DFT results

MgAl2SiN4 (I-42m) by DFT-r2SCAN → density 3.21 g/cm³, energy above competing phases 43 meV/atom, cohesive energy 5.55 eV/atom
GaAl2N3 (Cmc21) by DFT-r2SCAN → net magnetic moment 0.00 μB/atom
Y3GaO6 (Cmc21) by DFT-HSE06 → theoretical band gap 5.45 eV; vs experiment: band gap = 5.49 eV (powder, UV-visible absorption)
monoclinic Na2BeF4 (P21/c, no. 14) by diffusion Monte Carlo on cohesion (with LDA's fixed nodes) → cohesive energy by diffusion Monte Carlo 4.579 eV per atom